DFT results

## potassium metaborate (KBO2) (space group Cmc21)
DFT-HSE06 results
calculated band gap: 5.83 eV

## Co(OH)2 (space group Fdd2)
DFT-r2SCAN results
calculated minimum direct band gap: 1.86 eV

## titanium monoboride (TiB) (space group R-3m)
DFT-r2SCAN results
magnetization M: 0.00 μB/atom

## TaIr2Ge2 (space group Pnnm)
DFT-r2SCAN results
D_calc: 15.06 g/cm³
signed distance to the hull of all other phases (positive above): 73 meV/atom
cohesive energy (E_coh): 6.49 eV/atom
electronic density of states at the Fermi level N(EF): 0.40 per eV per atom

## Sr2La3Sb3 (space group P63/mcm)
DFT-PBE results
formation energy per atom: -0.93 eV/atom

## chalcopyrite CdGeP2 (space group I-42d)
DFT-HSE06 results
V/N: 22.5 Å³/atom
experiment: volume 22.15 Å³/atom (diffraction)

## Bi2CoO2F4 (space group I4/mmm)
r2SCAN+U+rVV10 results
V/N: 13.0 Å³/atom

## double perovskite Ca2FeReO6
a study of an altermagnet's splitting in HSE06 (with r2SCAN's k-mesh correction) results
remark: from a coarse k-mesh
mean altermagnetic spin-splitting energy calculated with the HSE06 hybrid functional: 0.039 eV

## CsSbO2 (space group C2/c)
r2SCAN+rVV10 results
compression modulus: 28 GPa

## HfNi3B4 (space group P63/m)
DFT-PBE results
magnetization M: 0.00 μB/atom

## tantalum oxide phosphate (TaO(PO4)) (space group P4/nmm)
DFT-PBE results
D_calc: 5.63 g/cm³
signed distance to the hull of all other phases (positive above): 47 meV/atom
cohesive energy (E_coh): 6.44 eV/atom

## TlAuF4 (space group I4/mcm)
DFT-HSE06 results
calculated minimum direct band gap: 2.67 eV

## LaRh2B3 (space group P6/mmm)
DFT-r2SCAN results
V/N: 13.1 Å³/atom

## Mg2Ga2O5 (space group C2/m)
DFT-r2SCAN results
magnetization M: 0.00 μB/atom

## TlInCl2 (space group R-3m)
DD-RSH-CAM with spin-orbit coupling results
calculated band gap: 2.77 eV

## Ti4Re3Pt (space group Im-3m)
DFT-PBE results
V/N: 15.2 Å³/atom

## K2PdBi2 (space group Cmmm)
DFT-r2SCAN results
D_calc: 5.98 g/cm³
signed distance to the hull of all other phases (positive above): 104 meV/atom
cohesive energy (E_coh): 2.44 eV/atom
electronic density of states at the Fermi level N(EF): 0.48 per eV per atom

## CsMnSb (space group P4/nmm)
DFT-PBE results
D_calc: 4.91 g/cm³
cohesive energy (E_coh): 2.64 eV/atom

## PaIr3B (space group Pm-3m)
DFT-r2SCAN results
D_calc: 17.69 g/cm³
signed distance to the hull of all other phases (positive above): 252 meV/atom
cohesive energy (E_coh): 7.29 eV/atom
electronic density of states at the Fermi level N(EF): 1.21 per eV per atom

## bismuth oxyselenide (Bi2O2Se) (space group I4/mmm)
r2SCAN+rVV10 results
compression modulus: 91 GPa

## perovskite MnVO3 (space group Pnma)
DFT-r2SCAN results
V/N: 10.8 Å³/atom

## Tl2AgScF6 (space group P-4m2)
DFT-r2SCAN results
D_calc: 6.21 g/cm³
signed distance to the hull of all other phases (positive above): 27 meV/atom

## RbMoRe2As3 (space group Pm)
DFT-HSE06 results
calculated minimum direct band gap: 0.72 eV

## rock-salt barium monotelluride (space group Fm-3m)
r2SCANh results
formation energy per atom: -2.19 eV/atom
experiment: formation enthalpy -266 kJ/mol (NaCl type (B1), 298 K)